Simulation summary

SCAN gives Ba2NBr in R-3m (remark: doubtful: it includes the strain energy of another functional's geometry) a formation enthalpy of -1.52 eV/atom. DFT-PBEsol predicts that ordered Hf0.75Zr0.25N in Pm-3m, #221 (lattice fixed to that of Hf3TiN4) has a density of electronic states g(E) within roughly 0.2 eV on either side of the Fermi level of 0.294 states/eV per atom. AM05 gives ferroelectric LiNbO3 an orientationally averaged effective hole mass (harmonic average) of 1.853 mₑ. DFT-PBEsol gives TiSiC2 in R3m, #160 ((0001)-plane biaxial strain: -0.75%) a calculated band gap of 1.20 eV. In the lab, CdS (F-43m) shows a volume of 24.81 Å³/atom (diffraction). WC gives zincblende CdS in F-43m, #216 a V/N of 24.5 Å³/atom. DFT-PBE predicts that Ag3Sn in Pm-3m, #221 has a density of electronic states g(E) within roughly 0.2 eV on either side of the Fermi level of 0.334 states/eV per atom and a Fermi-surface average of v_F of 10.93 10⁵ m/s. Experimentally, HfOs (Pm-3m) has a formation enthalpy of -93.4 kJ/mol. DFT-PBE gives B2 HfOs a formation enthalpy of -0.71 eV/atom. Experimentally, CaS (Fm-3m) has a volume of 23.03 Å³/atom (diffraction). PET-OMat-S (machine-learned potential) predicts that rocksalt CaS in Fm-3m, #225 has a V/N of 23.4 Å³/atom.